First-principles data

| formula | space group | case | lab value | functional | remark | result |
|---|---|---|---|---|---|---|
| ordered Si0.5Ge2.5P4 | Pm | - | - | HSE | - | calculated bandgap energy 0.22 eV |
| Pb3Si2C3 | P3m1 | - | - | LDA | - | electronic density of states near the Fermi level (within about 0.2 eV) 0.160 states/eV per atom |
| IGZO | Imma | - | - | LDA | doubtful: it includes the strain energy of another functional's geometry | ΔHf -1.93 eV atom⁻¹ |
| zinc chromite | Fd-3m | +1.2% biaxial strain in the (001) plane | unstrained ZnCr2O4 (Fd-3m): volume 10.32 Å³/atom (298 K, diffraction) | r²SCAN | not the ground state | volume 10.4 Å^3/atom |